Calculated properties

r2SCAN run on Nb3Fe8Zn (P3m1) finished: energy of formation = 0.01 eV/atom
r2SCAN+rVV10 run on CrMnAsF (Pmmn) finished: density = 5.07 g/cm³, energy above competing phases = 203 meV/atom, cohesive energy = 3.90 eV/atom, states at Fermi level = 0.29 per eV per atom
r2SCAN run on NaLi3Mo2Tc2O12 (Pn-3) finished: net moment = 0.00 μB/atom
r2SCAN run on Ca3RuO5 (P-1) finished: calculated band gap = 0.00 eV
r2SCAN+DMFT at 600 K with a fixed double counting run on ZrNb3Fe8 (P-4m2), double counting: fixed, bands: r2scan, kelvin: 600 finished: magnetic ions' share of the states at the poorer edge of the gap by DMFT, taken as 0 if there is no gap or a wide band sets it = 0.00 %
r2SCAN run on CaSi10N14 (P3m1) finished: shear modulus = 150 GPa, Young's modulus = 370 GPa
r2SCAN run on CmNi (Cmcm) finished: shear modulus = 23 GPa, Young's modulus = 62 GPa
r2SCAN run on K5Sr4Ta5Tc4O27 (P4/mmm) finished: largest atomic moment = 1.36 μB, magnetisation = 0.00 T, lead of parallel spins over the best other order = -402 meV per magnetic atom
PBEsol+DMFT at 600 K with U = 5.4 eV and a fixed double counting, paramagnetic run on NbCr2C2 (P-3m1), u: 5.4, double counting: fixed, bands: pbesol, kelvin: 600 finished: paramagnet's gap by DMFT = 0.0 eV, mass enhancement by DMFT = 1.94, electronic heat capacity coefficient γ by DMFT, per formula unit = 19.5 mJ/(mol K²), paramagnet's largest lasting local moment along one axis by DMFT = 0.89 μB, largest instantaneous local moment along one axis by DMFT = 2.21 μB
HSE06 run on AuGa3O6 (P2/m) finished: net moment = 0.00 μB/atom
r2SCAN run on V2AuGe (Pmmn) finished: volume = 15.2 Å³/atom
r2SCAN run on beta-tellurium trioxide, (11-20) face finished: ionization energy = 9.02 eV
r2SCAN run on MgGa2TiO6 (Pna21) finished: energy of formation = -2.66 eV/atom
r2SCAN+U run on PtAu2CrO6 (Cccm) finished: volume = 11.7 Å³/atom
PBEsol run on K2Nd2Sb2O (I4/mmm) (remark: 4f moments left out) finished: net moment = 0.00 μB/atom
r2SCAN run on FePd2 (I4/mmm) finished: volume = 14.3 Å³/atom
r2SCAN run on SnGe2 (P-1) finished: volume = 26.7 Å³/atom
r2SCAN run on HfRh2Sn2 (Pmmn) finished: energy of formation = -0.69 eV/atom
r2SCAN+rVV10 run on Cu3GaTe4 (I-42m) finished: energy of formation = -0.19 eV/atom
r2SCAN+U run on FeF3 (P41212) finished: volume = 14.8 Å³/atom; vs observed: FeF3 (R-3c): volume = 12.98 Å³/atom (diffraction)
r2SCAN+U run on NiV2O5 (Cc) finished: net moment = 0.00 μB/atom
rev-vdW-DF2 run on PtSnS3 (R3m) finished: net moment = 0.00 μB/atom
r2SCAN+rVV10 run on MgCoCuZn2As3 (P1) finished: energy of formation = -0.24 eV/atom
r2SCAN run on La3Ni (Cmcm) (remark: the magnetic order is undecided) finished: largest atomic moment = 0.12 μB, magnetisation = 0.04 T, size of the spin polarisation at Fermi level = 8 %